CaCdC2O6 (R-3) by PET-OMAD-S (machine-learned potential) → average volume per atom 11.8 Å^3/atom
RbO3Cl (R3m) by SevenNet-l3i5 (machine-learned potential) (remark: doubtful: it relaxed to a cell whose proportions differ from the given one's by over 8%) → average volume per atom 19.3 Å^3/atom; vs observed: volume 17.51 Å³/atom (diffraction)